{"compound": "Ru4PtAl5", "space_group": "P4/mmm", "method": "DFT (r2SCAN)", "density [g/cm³]": 9.078, "mean distance to the nearest neighbour [Å]": 2.569, "lattice constant a [Å]": 3.006, "lattice constant c [Å]": 14.86, "mean distance from the Ru site to its 8 nearest neighbours [Å]": 2.576}
{"compound": "Cu2MgGeS2Te2", "space_group": "Fmm2", "system": "on the lattice of Cu2CdGeS2Te2", "method": "SevenNet-l3i5 (machine-learned potential)", "lowest optical phonon at the zone centre (negative if imaginary) [cm⁻¹]": 43.44}
{"compound": "hexagonal molybdenum monophosphide", "system": "+1% (0001) biaxial strain", "lab value": "unstrained MoP (P-6m2): volume 14.35 Å³/atom (diffraction)", "method": "DFT-PBEsol", "volume [Å³ per atom]": 14.3}
{"compound": "monoclinic Cd4SeO3", "space_group": "Cm", "method": "DFT (r2SCAN)", "density [g/cm³]": 6.826, "mean distance to the nearest neighbour [Å]": 2.257, "lattice constant a [Å]": 12.30, "lattice constant b [Å]": 3.928, "lattice constant c [Å]": 6.208, "β of the conventional cell [°]": 110.7}
{"compound": "tetragonal intermetallic Pd2PtSn", "space_group": "P4/mmm", "method": "LAK", "formation energy [eV per atom]": -0.41}
{"compound": "MnRh2", "space_group": "C2/m", "method": "hybrid DFT (HSE06)", "remark": "not the ground state", "formation energy [eV per atom]": -0.28}
{"compound": "rhombohedral LiAgTeBr6", "space_group": "R3", "method": "PET-MAD-S 1.6+D3(BJ) (machine-learned potential)", "volume [Å³ per atom]": 28.4}
{"compound": "Cs2SrPb2Se4", "space_group": "C2/m", "system": "-1.5% biaxial strain in the (001) plane, other dimensions held", "method": "DFT-PBEsol", "energy relative to the unstrained cell [meV/atom]": 2.683, "mean in-plane stress, positive in tension [GPa]": -0.845}
{"compound": "orthorhombic magnesium cadmium zinc oxide (MgCdZn3O5)", "space_group": "Imm2", "method": "SevenNet-l3i5 (machine-learned potential)", "shear modulus (Hill average) [GPa]": 34.21, "Young's modulus (Hill average) [GPa]": 93.78, "Poisson's ratio (Hill average)": 0.371, "longitudinal speed of sound in a polycrystal [km/s]": 5.659, "transverse speed of sound in a polycrystal [km/s]": 2.566, "elastic Debye temperature [K]": 364.5}
{"compound": "rhombohedral potassium hexafluoroarsenate(V) (KAsF6)", "space_group": "R-3", "system": "-1.5% strain applied along the [0001] axis", "method": "mTASK", "computed smallest direct gap [eV]": 8.259}
{"compound": "monoclinic Sn4SSe2Te", "space_group": "C2/m", "method": "DFT (r2SCAN)", "volume [Å³ per atom]": 27.7}
{"compound": "FeB-type titanium monosilicide", "space_group": "Pnma", "system": "-0.8% (100) biaxial strain", "method": "WC", "density of states within about 0.2 eV of the Fermi level [states/eV per atom]": 0.310}